DFT results

* cubic Al2Li [Fd-3m, no. 227]: r2SCAN meta-GGA mean atomic volume 18.3 A^3/atom
* orthorhombic SrTe2I [Cmcm, no. 63]: r²SCAN+rVV10 mean atomic volume 34.1 A^3/atom
* cubic KIO3 [I23, no. 197]: r2SCAN meta-GGA mean atomic volume 17.8 A^3/atom [experiment: KIO3 (P1): volume 17.78 Å³/atom (diffraction)]
* Ag2Cd5In4Se12 [I-4]: r²SCAN+rVV10 mean atomic volume 28.2 A^3/atom
* TiH2 [P63mc]: DFT (PBE) mean atomic volume 7.4 A^3/atom [experiment: TiH2 (Fm-3m): volume 7.25 Å³/atom (diffraction)]
* A15 IrNb3: r2SCAN meta-GGA mean atomic volume 17.1 A^3/atom [experiment: volume 16.92 Å³/atom (diffraction)]
* Ge2O3 [R-3]: rev-vdW-DF2 mean atomic volume 13.8 A^3/atom
* monoclinic Rh2MoHfGe2 [P2_1/m, no. 11]: r2SCAN meta-GGA mean atomic volume 15.5 A^3/atom
* trigonal CuCaTeI [P3m1, no. 156]: HSE06+D3 mean atomic volume 28.3 A^3/atom
* tetragonal InPd4LiSi [P4/mmm, no. 123]: r2SCAN meta-GGA mean atomic volume 15.4 A^3/atom
* LiZn3 [Cmcm]: r2SCAN meta-GGA mean atomic volume 14.0 A^3/atom
* orthorhombic ZnHg2I2Br4 [C222, no. 21]: r²SCAN+rVV10 mean atomic volume 34.4 A^3/atom
* orthorhombic ordered Na0.5Li0.5YF4 [Cmcm, no. 63]: r²SCAN+rVV10 mean atomic volume 12.5 A^3/atom [experiment: volume 12.46 Å³/atom (293 K, diffraction)]
* hexagonal CuBa2LiAs2 [P-6m2, no. 187]: r2SCAN meta-GGA mean atomic volume 26.0 A^3/atom
* monoclinic NaAsSe2 [Cc, no. 9]: r2SCAN meta-GGA mean atomic volume 26.8 A^3/atom [experiment: NaAsSe2 (Pc): volume 25.47 Å³/atom (100 K, diffraction)]
* monoclinic Sc3LiNa4F14 [C2/m, no. 12]: r2SCAN meta-GGA mean atomic volume 13.3 A^3/atom
* defect chalcopyrite Al2HgS4: HSE06 hybrid DFT mean atomic volume 22.9 A^3/atom [experiment: volume 22.07 Å³/atom (diffraction)]
* orthorhombic ScGe2 [Cmcm, no. 63]: r2SCAN meta-GGA mean atomic volume 18.4 A^3/atom
* cubic Sc3SbN [Pm-3m, no. 221]: r2SCAN meta-GGA mean atomic volume 17.5 A^3/atom
* hexagonal InCuY [P-62m, no. 189]: r2SCAN meta-GGA mean atomic volume 20.9 A^3/atom
* RbScBrCl2 [Cmcm]: DFT (PBE) mean atomic volume 30.3 A^3/atom
* NbRu2Zn [Fm-3m]: DFT (PBEsol) mean atomic volume 14.3 A^3/atom
* CaSn2Bi [P4/mmm]: DFT (PBE) mean atomic volume 28.8 A^3/atom
* layered perovskite Ti2Ca3O7: r²SCAN+rVV10 mean atomic volume 11.8 A^3/atom
* orthorhombic Cd2Ba [Imma, no. 74]: r2SCAN meta-GGA mean atomic volume 31.8 A^3/atom
* hexagonal SnIrLa [P-62m, no. 189]: r2SCAN meta-GGA mean atomic volume 23.1 A^3/atom
* orthorhombic RuScLa2 [Pnma, no. 62]: DFT (PBEsol) mean atomic volume 26.1 A^3/atom
* LuPtSn [P-62m]: r2SCAN meta-GGA mean atomic volume 20.8 A^3/atom
* trigonal ZnP2S3 [P3, no. 143]: r²SCAN+rVV10 mean atomic volume 22.9 A^3/atom
* orthorhombic CdPd2Sr2 [Immm, no. 71]: r²SCAN+rVV10 mean atomic volume 25.0 A^3/atom
* BaSeO3 [P21/m]: HSE06+D3 mean atomic volume 16.9 A^3/atom
* LiMgIn4 [I4/mcm]: r2SCAN meta-GGA mean atomic volume 23.5 A^3/atom